Calculations on La(CN₂)Cl (P2₁/m, No. 11) with r2SCAN meta-GGA yield a cell volume per atom of 16.1 A^3/atom. When it is measured, the volume is 15.92 Å³/atom (diffraction).
Calculations on VFe2B2 (Pmmn) with r2SCAN meta-GGA yield a density of 6.58 g cm⁻³, an energy above the convex hull of competing phases of 39 meV per atom, an atomization energy per atom of 5.75 eV atom⁻¹ and a DOS(EF) of 0.34 per eV per atom.
With DFT (PBE), we obtain for YSc₅Si₄ (Amm2, No. 38) a magnetic moment per atom of 0.00 μB/atom.
With HSE06 hybrid DFT, we obtain for Lu₂B₄O₉ (P1̄, No. 2) a formation energy from the elements of -2.95 eV atom⁻¹.
With r2SCAN meta-GGA, we obtain for La2SbAs2 (P4/nmm) a cell volume per atom of 28.4 A^3/atom.
Calculations on Ni2In-type BaF₂ with HSE06 hybrid DFT yield a calculated Eg^dir of 8.17 eV. Measurements on BaF2 (fluorite, Fm-3m) find a smallest direct gap of 11.0 eV (single crystal, Γ15-Γ1 interband transition, above exciton peak, reflection spectra).
With DFT (PBE), we obtain for Hf₂Ir₂SnTe (I4̄2d, No. 122) a formation energy from the elements of -0.80 eV atom⁻¹.
With r2SCAN meta-GGA, we obtain for CeOF₂ (Pnma, No. 62) a G-modulus of 38.4 GPa and a Young modulus of 95.7 GPa.
With r²SCAN+U, we obtain for Na₃Co₂O₅ (C2/m, No. 12) a density of 4.56 g cm⁻³ and an energy above the convex hull of competing phases of 43 meV per atom.
Calculations on ZnInGaS₄ (R3m, No. 160) with HSE06 hybrid DFT yield a calculated Eg^dir of 0.89 eV.
With r2SCAN meta-GGA, we obtain for Cr₂VF₆ (P2₁/c, No. 14) a maximum magnetic moment on an individual atom of 3.11 μB, a magnetisation μ0M of 1.13 T and a magnetic energy difference ΔE = E_other − EFM (lowest-energy other order) of 2 meV per magnetic atom.
With derived from the RPA on formation and cohesion (on PBEsol's orbitals), we obtain for Ru₂P (Pnma, No. 62) a RPA formation energy per P atom of -1.13 eV.
With r²SCAN+rVV10, we obtain for LiGeBr₃ (R3c, No. 161) a cell volume per atom of 27.6 A^3/atom.
With r2SCAN meta-GGA, we obtain for ilmenite CdTiO3 (R-3) a K0 of 171 GPa. When CdTiO3 (perovskite, Pnma) is measured, the bulk modulus is 212 GPa (isotropic aggregate).
With r2SCAN meta-GGA, we obtain for Na3Sb3O8 (P-3) a cell volume per atom of 15.4 A^3/atom.
Calculations on CsCuCl₂ (P1, No. 1) with r²SCAN+rVV10 yield a density of 4.25 g cm⁻³ and an atomization energy per atom of 3.34 eV atom⁻¹.
With r2SCAN meta-GGA, we obtain for Ba₂GdBiO₆ (Fm3̄m, No. 225) (remark: the magnetic order is undecided) a maximum magnetic moment on an individual atom of 6.82 μB, a magnetisation μ0M of 0.00 T and a magnetic energy difference ΔE = E_other − EFM (lowest-energy other order) of 0.0 meV per magnetic atom.
With r2SCAN meta-GGA, we obtain for LiZnP (F4̄3m, No. 216) a formation energy from the elements of -0.52 eV atom⁻¹.
With r2SCAN meta-GGA, we obtain for K3Mn2NiP3 (P4/nmm) a maximum magnetic moment on an individual atom of 3.85 μB, a magnetisation μ0M of 0.00 T, a magnitude of the spin polarisation of the Fermi-level density of states of 0.0 % and a magnetic energy difference ΔE = E_other − EFM (lowest-energy other order) of -497 meV per magnetic atom.
With r2SCAN meta-GGA, we obtain for Cu₃MgCo₄O₁₂ (Im3̄, No. 204) a density of 6.17 g cm⁻³, an energy above the convex hull of competing phases of 59 meV per atom, an atomization energy per atom of 4.48 eV atom⁻¹ and a DOS(EF) of 0.43 per eV per atom.
With r2SCAN meta-GGA, we obtain for Fe₄NiZnB₄ (Pmm2, No. 25) a cell volume per atom of 8.9 A^3/atom.
Calculations on Hf₂Se₃S₃ (Pm, No. 6) with r²SCAN+rVV10 yield a formation energy from the elements of -1.30 eV atom⁻¹.
With r2SCAN meta-GGA, we obtain for wolframite-type GaTaO₄ a density of 8.22 g cm⁻³, an energy above the convex hull of competing phases of -15 meV per atom and an atomization energy per atom of 6.38 eV atom⁻¹.
Calculations on WCr₆Pt (Pm3̄, No. 200) with r2SCAN meta-GGA yield a magnetic moment per atom of 0.00 μB/atom.